Q: What does DFT (r2SCAN) give for Pb3Cd3S2Se4 (No. 164) (remark: without LO-TO splitting)?
A: The highest optical phonon frequency at Γ is 242 cm-1.

Q: What does hybrid DFT (HSE06) give for uranium nickel germanide (UNi2Ge2) (No. 139) (remark: not the ground state)?
A: The DOS near EF (about ±0.2 eV) is 0.343 states/eV per atom, the electron spin polarization in an energy window around EF is -2.36 % and the maximum spin magnetic moment on a single atom is 2.081 Bohr magnetons.

Q: What does r²SCAN+D3(BJ)-ATM give for C13H10N4O5 (No. 5) (under an applied pressure of 1 GPa) (remark: doubtful)?
A: The CBM effective mass is 3.26 m₀.

Task: estimate the HSE06+D3(BJ) result for C10H10Cl4N2Pt (No. 12) (under an applied pressure of 3 GPa).
Answer: CBM effective mass 1.97 m₀

Q: What does rev-vdW-DF2 give for zirconium niobium selenide (ZrNb3Se8) (No. 166)?
A: The mean atomic volume is 23 Å³ per atom.

Q: What does DFT (r2SCAN) give for La6CuAuAl6Si4 (No. 189)?
A: The DOS near EF (about ±0.4 eV) is 0.441 states/eV per atom.

Q: What does N12 give for Co7Ni3 (C2/m)?
A: The computed bandgap energy is 0.0 eV.

Q: What does MS-PBEl give for intermetallic Nb6NiPt (No. 200)?
A: The DOS near EF (about ±0.2 eV) is 1.117 states/eV per atom.

Q: What does DFT (r2SCAN) give for rubidium barium arsenide (RbBaAs) (No. 189)?
A: The Debye temperature ΘD from the average sound velocity is 123.5 K.

Task: estimate the SevenNet-0 (machine-learned potential) result for sodium scandium titanium sulfide (Na2ScTiS4) (No. 10).
Answer: E_f -1.5 eV/atom

Task: estimate the DFT-PBEsol result for lanthanum gallium selenide (LaGaSe2) (No. 8).
Answer: unit-cell parameter a 8.230 angstrom, lattice constant b 8.535 angstrom, c 5.826 angstrom, mass density 6.361 g/cm3, mean NN distance 2.672 angstrom and interaxial angle β in the conventional cell 110.7 degrees

Q: What does HISS give for Ta3ReS6Se2 (Imm2) (-1.5% biaxial strain in the (010) plane)?
A: The DOS near EF (about ±0.4 eV) is 0.263 states/eV per atom.

Q: What does SevenNet-l3i5 (machine-learned potential) give for lead tin sulfide (Pb2SnS3) (No. 71)?
A: The mean atomic volume is 26 Å³ per atom.

Q: What does hybrid DFT (HSE06) give for rhodium bismuth selenide (RhBiSe) (No. 198)?
A: The unit-cell parameter a is 6.292 angstrom, the mass density is 10.42 g/cm3, the mean NN distance is 2.588 angstrom, the shortest Se nearest-neighbour distance is 2.542 angstrom and the longest center-to-vertex distance in the Se coordination polyhedron is 2.727 angstrom.
When it is measured, a = 6.283 Å (pyrite type, 298 K, ordered) and the density is 10.47 g/cm³ (pyrite type, 298 K, ordered, X-ray density).

Q: What does PET-MAD-S 1.6 (machine-learned potential) give for lead zinc tin sulfide (Pb2ZnSn3S6) (No. 12)?
A: The arithmetic mean of the Voigt and Reuss shear moduli is 16.88 GPa, the polycrystalline Young's modulus (Hill) is 43.77 GPa, the VRH Poisson's ratio is 0.297, the aggregate compressional wave velocity VP is 3.177 km/s, the aggregate shear-wave velocity VS is 1.708 km/s and the Debye temperature ΘD from the average sound velocity is 195.2 K.

Q: What does DFT-PBEsol give for rubidium lithium gallium fluoride (Rb2LiGaF6) (No. 225)?
A: The mean atomic volume is 14 Å³ per atom.
Experimentally, Rb2LiGaF6 (R-3m) has a volume of 14.17 Å³/atom (diffraction).

Q: What does PET-OMat-S (machine-learned potential) give for MnGe7SeTe7 (Cm)?
A: The frequency of the lowest Γ-point optical mode (negative values denote imaginary frequencies) is 38.19 cm-1.

Q: What does DFT-PBEsol give for potassium silver gold bromide (K8AgAuBr6) (No. 71) (remark: doubtful)?
A: The hole effective mass (harmonic mean over directions) is 1.617 m₀.

Task: estimate the rVV10 result for GeSSe (No. 46).
Answer: CBM effective mass 0.51 m₀

Task: estimate the r²SCAN+SOC result for intermetallic BaCaZn2 (No. 160).
Answer: mean atomic volume 34 Å³ per atom

Task: estimate the hybrid DFT (HSE06) result for CePt4In (F-43m) (-1% biaxial strain in the (001) plane).
Answer: strain energy 2.923 meV atom⁻¹ and average in-plane stress (tensile positive) -2.603 GPa

Q: What does rSCAN give for sodium cadmium bromide (Na2CdBr4) (No. 65) (-2.25% strain applied along the [001] axis) (remark: doubtful)?
A: The hole effective mass (harmonic mean over directions) is 1.596 m₀.

Task: estimate the DFT (r2SCAN) result for intermetallic WCrCo6 (No. 25) (remark: doubtful).
Answer: DOS near EF (about ±0.4 eV) 0.853 states/eV per atom, electron spin polarization in an energy window around EF -40.20 % and maximum spin magnetic moment on a single atom 2.611 Bohr magnetons

Task: estimate the hybrid DFT (HSE06) result for intermetallic Cu5Au5Sn2 (No. 3).
Answer: mean atomic volume 16 Å³ per atom

Task: estimate the r²SCAN+D3(BJ) result for FeCl2F6 (No. 148) (under an applied pressure of 3 GPa).
Answer: mean atomic volume 13 Å³ per atom

Q: What does hybrid DFT (HSE06) give for intermetallic BaGa6 (No. 63)?
A: The mean atomic volume is 22 Å³ per atom.

Task: estimate the PET-OMAD-S (machine-learned potential) result for Sn3Zn3Se5Te (No. 99) (remark: without LO-TO splitting).
Answer: highest optical phonon frequency at Γ 203 cm-1

Q: What does DFT-PBEsol give for Al2Ge2O7 (No. 12) (under an applied pressure of 9 GPa)?
A: The mean atomic volume is 10 Å³ per atom.
In experiments on Al2Ge2O7 (C2/c) at ambient pressure, the volume is 11.39 Å³/atom (diffraction).

Task: estimate the hybrid DFT (HSE06) result for calcium dioxide (No. 139) (under an applied pressure of 12 GPa).
Answer: volumetric change -11.47 %

Q: What does r²SCAN+rVV10 give for V4N (Pm-3m)?
A: The computed bandgap energy is 0.0 eV.

Task: estimate the DFT-PBEsol result for Sc4Sb2AsP (No. 164).
Answer: mean atomic volume 22 Å³ per atom

Q: What does DFT-PBEsol give for diiron triselenide (No. 167)?
A: The mean atomic volume is 16 Å³ per atom.